- rhombohedral YCoH6 (R-3m, #166): PET-OMat-S (machine-learned potential) elastic stiffness c44 39.55 GPa, ν_VRH 0.243, polycrystalline longitudinal sound velocity 5.843 km s⁻¹, transverse sound velocity v_t of the polycrystalline aggregate 3.405 km s⁻¹, Debye temperature from elastic constants 577.3 K
- Ba2SrAs2 (P-3m1): DFT-LDA (remark: doubtful: the gap is so narrow that the bands may be inverted) electron effective mass m* 0.35 m_e
- Ba2BiNbO6 (C2/m): TPSSh computed direct gap E_g,dir 2.888 eV [measured: Ba2BiNbO6 (double perovskite, R-3): smallest direct gap 3.24 eV (film, UV-vis transmission and reflection)]
- trigonal BeCd2Te3 (P3m1, #156), +2.4% (0001) biaxial strain, out-of-plane dimension fixed: HSE06 hybrid DFT computed direct gap E_g,dir 1.819 eV
- rhombohedral Ga3Al2N3P2 (R3m, #160), lattice parameters set to Ga3Al2N3As2 values: DFT (PBEsol) computed energy band gap 0.0 eV
- orthorhombic Mg2CdHgS2Se2 (Pmm2, #25): HSE06 hybrid DFT average distance d_avg from Mg to the 4 nearest atoms 2.519 Å
- Ba2TiMnO6 (Fm-3m): r²SCAN+rVV10 (remark: not the ground state) maximum site-projected spin moment 2.601 μB
- PbCdBr2I2 (C2/m): DFT-LDA minimum optical phonon frequency ω_min at the Γ point (imaginary modes negative) 32.68 cm-1
- ZnInGaS4 (I-4), on the lattice of ZnInGaSe4: r²SCAN+D4 (remark: without LO-TO splitting) highest optical phonon frequency at Γ 317 cm-1
- In2ScAlO6 (R-3): HSE06+BSE refractive index n at 589 nm with electron-hole interaction 2.151
- hexagonal HfSc2B6 (P6/mmm, #191): HSE06 hybrid DFT (remark: without LO-TO splitting) highest optical phonon frequency at Γ 837 cm-1
- triclinic RbMgAsBr3Cl3 (P1, #1): r2SCAN meta-GGA enthalpy of formation -1.5 eV atom⁻¹
- cubic Mn3AuN (Pm-3m, #221): r2SCAN meta-GGA (remark: not the ground state) volume 13 Å³ per atom
- tetragonal Li2CdBr4 (P-42m, #111): HSE06 hybrid DFT computed energy band gap 4.5 eV
- tetragonal TiRuRh2 (P4/mmm, #123): DFT (PBEsol) directionally averaged resistivity–mean free path product 5.750 10⁻¹⁶ Ω m², ρλ figure of merit for basal-plane transport 5.995 10⁻¹⁶ Ω m², ρλ figure of merit for c-axis transport 5.316 10⁻¹⁶ Ω m², ν_VRH 0.284, polycrystalline longitudinal sound velocity 6.430 km s⁻¹, transverse sound velocity v_t of the polycrystalline aggregate 3.529 km s⁻¹
- trigonal VWSe3Te (P3m1, #156), lattice parameters set to TaWSe3Te values: r²SCAN+D3(BJ) mean nearest-neighbour distance 2.556 Å, average distance from the V site to its 6 nearest neighbors 2.589 Å
- tetragonal HfGeSe4 (I4_1/a, #88), uniaxial strain ε = -1.2% along [100]: SevenNet-0 (machine-learned potential) strain energy E_s 0.635 meV atom⁻¹, applied uniaxial stress (σ > 0 for tension) -0.728 GPa
- Ti4ZrRh (P4/mmm): TM enthalpy of formation -0.3 eV atom⁻¹
- rhombohedral Al2GaAs3 (R3, #146): HSE06 hybrid DFT computed energy band gap 1.9 eV
- trigonal CMo2 (P-3m1, #164): AM05 (remark: without LO-TO splitting) highest optical phonon frequency at Γ 630 cm-1
- rhombohedral Sr5Al (R32, #155), lattice parameters set to Sr5Mg values: HSE06 hybrid DFT computed energy band gap 0.0 eV
- Na3AuO (Pm-3m), +2% biaxial strain in the (001) plane: DFT (PBEsol) strain energy E_s 3.367 meV atom⁻¹, mean in-plane stress σ_∥ (positive = tensile) 1.398 GPa
- orthorhombic Pt2CuB (Imma, #74): DFT (PBEsol) enthalpy of formation -0.1 eV atom⁻¹
- tetragonal TaAsP (P4/nmm, #129): DFT (PBEsol) computed energy band gap 0.0 eV